{"compound": "Bi4Te4I3Cl", "space_group": "Cm", "method": "vdW-DF3-opt1", "calculated smallest direct gap [eV]": 1.144}
{"compound": "AlGaIn3As5", "space_group": "R3m", "method": "GW (G0W0 from r2SCAN)", "calculated smallest direct gap [eV]": 0.777}
{"compound": "ZnMg2Cd2Se5", "space_group": "R3m", "method": "revTPSS", "calculated smallest direct gap [eV]": 1.237}
{"compound": "Sr3PbSe4", "space_group": "P4/mmm", "system": "-1% biaxial strain in the (001) plane", "method": "HSE06", "calculated smallest direct gap [eV]": 1.706}
{"compound": "Ag3PO4", "space_group": "I-42m", "method": "DD-r2SCANH", "calculated smallest direct gap [eV]": 3.399}
{"compound": "AlSb", "space_group": "F-43m", "method": "HSEsol", "calculated smallest direct gap [eV]": 2.126, "measured": "smallest direct gap = 2.3 eV"}
{"compound": "wurtz-stannite ZnAg2SiS4", "system": "(001) plane strained biaxially by +1%", "method": "HSE06", "calculated smallest direct gap [eV]": 2.559, "measured": "unstrained ZnAg2SiS4 (Pc): optical gap = 3.28 eV (at an unstated temperature, by diffuse reflectance spectroscopy)"}
{"compound": "Al2InScN4", "space_group": "C2/m", "system": "(100) plane strained biaxially by +1.6%", "method": "HSE06", "calculated smallest direct gap [eV]": 3.366}
{"compound": "spinel Ge3N4", "method": "TM", "calculated smallest direct gap [eV]": 2.304}
{"compound": "theta-Al2O3", "space_group": "C2/m", "system": "at 4.5 GPa", "method": "HSE06", "calculated smallest direct gap [eV]": 7.106, "measured": "Al2O3 (R-3c) at ambient pressure: band gap = 8.8 eV"}
{"compound": "B2NP", "space_group": "Pmc2_1", "system": "(100) plane strained biaxially by -3.6%", "method": "GAM", "calculated smallest direct gap [eV]": 0.788}
{"compound": "HgSnS2", "space_group": "P3m1", "method": "r²SCAN", "calculated smallest direct gap [eV]": 0.994}